Simulation summary

r2SCAN+rVV10 predicts that Au2ZrOSe4 in P1 has a volume of 24 Å³ per atom. r2SCAN predicts that ScGeBO5 in P2_12_12_1 has a volume of 9 Å³ per atom. r2SCAN+rVV10 predicts that Pb2ZrO5 in P2_1/c has a volume of 14 Å³ per atom. r2SCAN+rVV10 gives HgWI6 in P-1 a volume of 36 Å³ per atom. r2SCAN+U+rVV10 gives BiFe3O6 in P6_3/mcm a volume of 13 Å³ per atom. r2SCAN predicts that CaPtGa2O5 in P1 has a volume of 12 Å³ per atom. r2SCAN+U gives Sr3MgO4 in Pmmm a volume of 16 Å³ per atom. HSE06 gives Cu2ZnO4 in Fd-3m a volume of 10 Å³ per atom. r2SCAN+U gives Na3V5O12 in P-1 a volume of 12 Å³ per atom. r2SCAN predicts that GeRuSiO6 in P2_1 has a volume of 11 Å³ per atom. r2SCAN predicts that Sr3La2Sb4 in P6_3/mmc has a volume of 39 Å³ per atom. r2SCAN+rVV10 gives InGaAs2 in I-42d a volume of 25 Å³ per atom. HSE06 predicts that Ca2SnTcO6 in P2_1/c has a volume of 12 Å³ per atom. r2SCAN predicts that SrSnNbN3 in Cc has a volume of 20 Å³ per atom. r2SCAN gives SrRu2O6 in P-31m a volume of 14 Å³ per atom. r2SCAN+U predicts that YCoMnO5 in P-1 has a volume of 11 Å³ per atom. r2SCAN predicts that NbO(PO4) in P-1 has a volume of 13 Å³ per atom. When NbO(PO4) (P4/n) is measured, the volume is 11.97 Å³/atom (diffraction). r2SCAN predicts that Y2PtO5 in P4_2/m has a volume of 14 Å³ per atom. r2SCAN gives Fe3Co3C in Pbcm a volume of 10 Å³ per atom. r2SCAN+U predicts that LaMnF6 in Cmcm has a volume of 14 Å³ per atom. r2SCAN+rVV10 gives Au6AlP3 in P-4m2 a volume of 20 Å³ per atom. r2SCAN+rVV10 gives Mg2CoSe3 in Imm2 a volume of 20 Å³ per atom. r2SCAN+rVV10 predicts that Rb7TlGe7SiTe12 in P1 has a volume of 36 Å³ per atom. r2SCAN+U gives Cu8Fe4Sc4Ti2O21 in P1 a volume of 12 Å³ per atom.